Calculated properties

## InPt5Pd2 (I4/mmm, no. 139)
HSE06 hybrid DFT results
density of states within about 0.2 eV of the Fermi level: 0.693 states/eV per atom

## TiW2Mn (P4/nmm, no. 129), +2.4% biaxial strain in the (001) plane, other dimensions held
r2SCAN meta-GGA results
density of states within about 0.2 eV of the Fermi level: 0.537 states/eV per atom
energy relative to the unstrained cell: 28.97 meV/atom
mean in-plane stress, positive in tension: 12.84 GPa

## HfNb3N2 (P4mm)
rSCAN results
density of states within about 0.2 eV of the Fermi level: 0.635 states/eV per atom

## Zr6RuRh (I4/mmm, no. 139), -2.4% biaxial strain in the (001) plane
r2SCAN meta-GGA results
density of states within about 0.2 eV of the Fermi level: 0.920 states/eV per atom
energy relative to the unstrained cell: 14.45 meV/atom
mean in-plane stress, positive in tension: -4.604 GPa

## Mg2CdH6 (Fm-3m, no. 225)
r2SCAN meta-GGA results
density of states within about 0.2 eV of the Fermi level: 0.090 states/eV per atom

## Sc4IrCo3 (P4/mmm)
AM05 results
remark: doubtful: the average over energy may be far from the value at the Fermi level itself, and can even change the other way
density of states within about 0.2 eV of the Fermi level: 0.428 states/eV per atom

## WRu (Pm-3m, no. 221)
DFT-LDA results
density of states within about 0.2 eV of the Fermi level: 2.031 states/eV per atom
mean Fermi velocity: 3.351 10⁵ m/s
largest spin moment on one atom: 0.000 μB

## L12 PtCu3, +3% uniaxial strain along [110], other dimensions held
r2SCAN meta-GGA results
density of states within about 0.2 eV of the Fermi level: 0.409 states/eV per atom
energy relative to the unstrained cell: 8.944 meV/atom
uniaxial stress, positive in tension: 7.402 GPa

## Ti3V3Ir2 (R32, no. 155)
DFT-LDA results
density of states within about 0.2 eV of the Fermi level: 0.871 states/eV per atom

## Ta2MoSe4Te2 (P3m1, no. 156)
DFT-LDA results
density of states within about 0.2 eV of the Fermi level: 0.666 states/eV per atom

## PdNb2S6 (C2/m, no. 12), +1% uniaxial strain along [010]
rVV10 results
density of states within about 0.2 eV of the Fermi level: 0.157 states/eV per atom
energy relative to the unstrained cell: 0.896 meV/atom
uniaxial stress, positive in tension: 1.487 GPa

## PbSi3C2Ge2 (Cm, no. 8), at 1.5 GPa
r2SCAN meta-GGA results
density of states within about 0.2 eV of the Fermi level: 0.231 states/eV per atom

## α-Sr2VO4 (I4/mmm)
DFT (PBEsol) results
density of states within about 0.2 eV of the Fermi level: 0.325 states/eV per atom
spin polarisation near the Fermi level: 82.56 %
largest spin moment on one atom: 0.740 μB

## Mn3Sn (P63/mmc, no. 194), +3.6% shear strain between [0001] and [1-100]
DFT (PBEsol) results
density of states within about 0.2 eV of the Fermi level: 1.046 states/eV per atom
spin polarisation near the Fermi level: 22.84 %
largest spin moment on one atom: 1.670 μB
energy relative to the unstrained cell: 3.458 meV/atom
shear stress: 2.087 GPa
experiment: unstrained Mn3Sn (P63/mmc): ordered moment = 3 μB (for Mn, by neutron diffraction)

## Zr3ReAl3Si2 (P-62m, no. 189)
LDA (VWN) results
density of states within about 0.2 eV of the Fermi level: 0.566 states/eV per atom

## VMo6Cr (Cmmm, no. 65)
vdW-DF2 results
density of states within about 0.2 eV of the Fermi level: 0.686 states/eV per atom